Calculated properties

* InGa2BP4 in R3m, (0001) plane strained biaxially by +1%, remaining dimensions unchanged: vdW-DF-cx (remark: doubtful: the gap is so narrow that the bands may be crossed or inverted) computed energy band gap 0.1 eV
* Y2SiMoO8 in I-4, (001)-plane biaxial strain: +2.4%: HISS+SOC computed energy band gap 4.3 eV
* NaGaSi in P6_3/mmc: CAM-B3LYP computed energy band gap 2.8 eV
* BiAlF6 in R-3: DD-r2SCANH+SOC computed energy band gap 8.9 eV
* Hg2ZnSe2Te in I-4m2: HSE computed energy band gap 0.3 eV
* GaSiP in R3m: optB88-vdW computed energy band gap 1.1 eV
* Be4S3O in P-43m, keeping the Be4Se3O lattice: HSE computed energy band gap 3.6 eV
* YSeO3F in P2_1/m, ε_[100] = -0.75%, uniaxial: SCAN0 computed energy band gap 6.4 eV
* Pb2SeTe in R-3m, (0001)-plane biaxial strain: +1.5%: TPSS computed energy band gap 0.5 eV [experiment: unstrained PbSe0.5Te0.5 (alloy, Fm-3m): band gap 0.3 eV (300 K, optical gap)]
* Ca2TaN3 in C2/c: GGA-PBEsol computed energy band gap 1.2 eV
* MoVS2Se2 in P3m1, at 2 GPa: rVV10 computed energy band gap 0.0 eV
* InGaAl2N4 in C2/m, at p = 2.5 GPa: HSE computed energy band gap 3.4 eV
* gamma-H4NBr in P4/nmm, +1.5% uniaxial strain along [100]: rVV10 computed energy band gap 3.9 eV
* Sr4As2O in I4mm: DD-RSH-CAM+SOC computed energy band gap 1.9 eV
* Nb3TiC2N2 in Pmm2, keeping the Nb3VC2N2 lattice: HSE12+SOC computed energy band gap 0.0 eV
* Ag2Pt3Zn in P4/mmm: WC computed energy band gap 0.0 eV
* Al2Ga2N3As in P3m1: HSE computed energy band gap 0.0 eV
* WNb2Si2 in P4/mbm: SOGGA11 computed energy band gap 0.0 eV
* MoW3 in P2/m, keeping the TiW3 lattice: optB88-vdW computed energy band gap 0.0 eV
* AlSeH in P1, on the lattice of GaSeH: evGW0@r2SCAN computed energy band gap 3.2 eV
* ZnAl2Se4 in P-42m: HSE (remark: doubtful: the differences between the cells may be largely numerical noise or rounding) computed energy band gap 3.0 eV [experiment: ZnAl2Se4 (I-4): band gap 3.68 eV (single crystal, 10 K, direct, from A exciton series limit, E||c, excitonic reflection spectra)]
* Sc2Cl2I3Br in P1: LDA computed energy band gap 1.9 eV
* M'-type YTaO4, (010)-plane biaxial strain: -0.5%: r2SCAN+SOC computed energy band gap 4.6 eV [experiment: YTaO4 (P2/c): optical gap 5.1 eV (at an unstated temperature, from absorption and luminescence, on a powder)]
* KAg2AsCl6 in R-3: HSE computed energy band gap 4.3 eV